DFT results

When Cu6 Ir3 Pt1 [P6̄m2] (P = 2 GPa) is calculated with DFT (LDA), the calculated band-gap energy is 0.0 eV.
When LuGaAl2O6 [R3] (+1.2% biaxial strain in the (10-10) plane) is calculated with DFT-PBE (remark: doubtful), the hole effective mass m_h* harmonically averaged over directions is 2.946 m₀.
When Cd4SeTe3 [Cm] (Cm order with 46% unlike pairs) is calculated with bond-order (force field), the mean atomic volume is 32 Å³/atom.
We ran DFT-PBE on ZrTa2N3 [C2/m] (at 5 GPa) and found that its mean atomic volume is 11 Å³/atom.
When Al2 C3 Ta5 [R3̄m] (biaxial ε_∥ = +2%, (0001) plane) is calculated with MACE-MPA-0 (machine-learned potential), the E_strain is 14.77 meV per atom and the avg. in-plane stress (+ = tension) is 8.412 GPa.
We ran DFT-r2SCAN on Pt4GeSn [P-6m2] and found that its E_f is -0.2 eV per atom.
We ran GW (G0W0 from PBEsol) on In1 S2 Tl1 [R3̄m] and found that its calculated E_g (direct) is 1.692 eV. Experimentally, In1 S2 Tl1 (monoclinic layered, C2/c) has a smallest direct gap of 2.28 eV (300 K, optical measurements).
We ran PET-OMAD-S (machine-learned potential) on Au1 Pt1 Sn8 [C222] and found that its mean atomic volume is 24 Å³/atom.
We ran PET-MAD-S 1.6 (machine-learned potential) on Ba4 O10 Pt1 Ti2 [Cmce] (uniaxial strain ∥ [010]: +3%) and found that its mean atomic volume is 15 Å³/atom. In experiments on unstrained Ba4 O10 Pt1 Ti2 (Cmce), the volume is 14.81 Å³/atom (diffraction).
When Pd2Ni2SiGe3 [Pm] (+3% biaxial strain in the (001) plane) is calculated with PW91, the density of states within about 0.2 eV of the Fermi energy is 0.323 states/eV per atom, the E_strain is 12.28 meV per atom and the avg. in-plane stress (+ = tension) is 4.392 GPa.
We ran DFT-PBEsol on Ge1 Mo1 [P2₁3] (biaxial ε_∥ = +1%, (001) plane) and found that its mean atomic volume is 15 Å³/atom.
We ran DFT-PBEsol on antiperovskite Cr3GaN [Pm-3m] and found that its E_f is -0.4 eV per atom.
We ran DFT-r2SCAN on Hf1 N1 [Fm3̄m] (lattice fixed to that of NbN) and found that its density of states within about 0.2 eV of the Fermi energy is 0.272 states/eV per atom and its mean magnitude of the group velocity on the Fermi surface is 11.84 10⁵ m/s.
When Mo1 Ta1 [R3̄m] is calculated with LAK, the calculated band-gap energy is 0.0 eV.
We ran BLYP on Cu2 Ga1 In1 O4 [P3̄m1] and found that its bulk modulus K is 111 GPa.
We ran DFT-PBEsol on Bi1 Li1 O3 [R3c] and found that its hole effective mass m_h* harmonically averaged over directions is 1.972 m₀, its polycrystalline shear modulus in the Voigt-Reuss-Hill approximation is 66.47 GPa, its Young's modulus E in the Hill approximation is 162.3 GPa, its stiffness matrix element C11 is 177.7 GPa and its stiffness matrix element C12 is 47.58 GPa.